With PBEsol, we obtain for InAl2As2Sb (space group Cm) a calculated min. direct gap of 0.573 eV. Calculations on geikielite (magnesium metatitanate) (-2% uniaxial strain along [11-20]) with PET-OMat-S (machine-learned potential) yield a volume of 10 Å3/atom. In the lab, unstrained MgTiO3 (R-3) shows a volume of 10.25 Å³/atom (diffraction). Calculations on NdFeO3 (neodymium orthoferrite) (space group Pm-3m) (at 20 GPa) with rigid-ion Morse (force field) (remark: not the ground state) yield a volume of 11 Å3/atom. Measurements on NdFeO3 (Pnma) at ambient pressure find a volume of 11.82 Å³/atom (293 K, diffraction). With PBE+D3(BJ), we obtain for TaSbSe5 (space group Pm) a volume of 32 Å3/atom. Calculations on a 2D sheet of Ge3Si3P4As2 (+1% biaxial strain in its plane) with PBE yield a calculated energy band gap of 1.7 eV. With CHGNet 0.3.0 (machine-learned potential), we obtain for ordered In0.5Ga1.5O3 (space group R3) (+1.5% biaxial strain in the (0001) plane) a volume of 11 Å3/atom. Calculations on MgZn2Te3 (magnesium zinc telluride) (space group P-4m2) with PBEsol yield an electron effective mass m* of 0.11 m0. With PBEsol, we obtain for ordered W0.8Mo0.2 (space group C2/m) a lattice constant a of 12.98 angstrom, a lattice parameter b of 4.450 angstrom, a lattice parameter c of 2.737 angstrom, a theoretical density of 17.64 g/cm^3, an average nearest-neighbor distance of 2.725 angstrom and an interaxial angle β in the conventional cell of 98.00 degrees. With r2SCAN, we obtain for Sr2PbZrO6 (space group Fm-3m) (at 7.5 GPa) a volume of 14 Å3/atom. With r2SCAN, we obtain for NaBa2Ta3O10 (space group P4/mmm) an E_f of -3.1 eV/atom. Calculations on Ge4SSe2Te (space group Pm) (Pm order with 22% unlike pairs) with LDA (remark: doubtful: it includes the strain energy of another functional's geometry) yield a configurational energy relative to the ordered Pm structure containing 44% unlike pairs of -2.522 meV/atom. With LDA, we obtain for the Ta-Mo compound TaMo5 (space group P2/m) a volume of 15 Å3/atom. Calculations on TaRuN (space group P4/nmm) with LDA yield a calculated energy band gap of 0.0 eV. Calculations on a 2D sheet of NbTe2 (niobium ditelluride) with PBE yield a DOS within ~0.2 eV of EF of 1.047 states/eV per atom and an average in-plane Young's modulus of the sheet of 53.74 N/m. With PBEsol, we obtain for TaSiCSn (space group P3m1) (at 15 GPa) a lattice constant a of 3.029 angstrom, a lattice parameter c of 22.64 angstrom, a theoretical density of 9.406 g/cm^3, an average nearest-neighbor distance of 2.127 angstrom, a minimum first-shell coordination distance d_min of Si of 1.750 angstrom and a first-shell Si bond distance (max.) of 1.865 angstrom. With GFN1-xTB (tight binding), we obtain for SnGeSi4N8 (space group R3m) a calculated min. direct gap of 2.846 eV. With PET-OMat-S (machine-learned potential), we obtain for ordered Ge0.5Si0.5O2 (space group P21) a volume of 15 Å3/atom. With PBE, we obtain for WMo2N3 (tungsten molybdenum nitride) (space group P63/mmc) a volume of 10 Å3/atom. With PBEsol, we obtain for ordered Ge0.25Sn0.375Si0.375 (space group R3m) (at 0.5 GPa) a volume of 26 Å3/atom. Calculations on the Co-Cu-Al compound Co2CuAl3 (space group C2/m) with PBE yield a volume of 13 Å3/atom. Calculations on simple cubic antimony with PBEsol+D3(BJ) yield a K0 of 71 GPa. Experiment gives Sb (trigonal, R-3m) a bulk modulus of 38.7 GPa (single crystal, 298 K, Reuss value from single-crystal elastic constants). Calculations on ordered Hf0.5Ti0.5S2 (space group P-3m1) (-2% biaxial strain in the (0001) plane) with PET-OMat-S+D3(BJ) (machine-learned potential) (remark: without LO-TO splitting) yield a top zone-centre optical mode of 372 cm⁻¹. With MACE-MPA-0 (machine-learned potential), we obtain for Pt2MgCoO4 (platinum magnesium cobalt oxide) (space group P2/m) a lowest Γ-point phonon frequency excluding acoustic modes (imaginary reported as negative) of 68.10 cm⁻¹. With PBEsol, we obtain for In4Ga3As7 (space group R3m) (-3% biaxial strain in the (0001) plane) a lattice constant a of 4.051 angstrom, a lattice parameter c of 73.09 angstrom, a theoretical density of 5.720 g/cm^3, an average nearest-neighbor distance of 2.499 angstrom, a minimum first-shell coordination distance d_min of As of 2.440 angstrom and a first-shell As bond distance (max.) of 2.627 angstrom. With MACE-MPA-0 (machine-learned potential), we obtain for ZrCr4N5 (zirconium chromium nitride) (space group R-3m) an E_f of -0.6 eV/atom. With WC, we obtain for the Fe-Pt-Ni compound Fe3PtNi4 (space group P4/mmm) (+1% uniaxial strain along [001]) a DOS within ~0.2 eV of EF of 0.751 states/eV per atom, a spin polarisation of the electronic states near the Fermi level of -51.39 % and a maximum spin magnetic moment on a single atom of 2.803 μB. Calculations on Mg2SnSiAs4 (space group I-4) (-2% biaxial strain in the (110) plane) with PBE yield a calculated min. direct gap of 1.236 eV. Calculations on SrTiO3 (strontium titanium oxide) (space group P63/mmc) with rigid-ion Morse (force field) (remark: without LO-TO splitting) yield a top zone-centre optical mode of 871 cm⁻¹. Experiment gives SrTiO3 (cubic perovskite, Pm-3m) a highest zone-centre phonon of 546.1 cm⁻¹ (single crystal, 300 K, FTIR reflectivity). Calculations on MnSb2VO6 (space group C2/c) with PBE+U yield a volume of 14 Å3/atom. Calculations on CuAlF4 (copper aluminum fluoride) (space group R-3m) with SevenNet-0 (machine-learned potential) (remark: without LO-TO splitting) yield a top zone-centre optical mode of 638 cm⁻¹. Calculations on a 2D sheet of GeS2 (germanium(IV) sulfide) (+0.8% biaxial strain in its plane) with PBEsol yield a calculated min. direct gap of 1.619 eV. With LDA, we obtain for inverse perovskite lithium barium hydride a volume of 12 Å3/atom.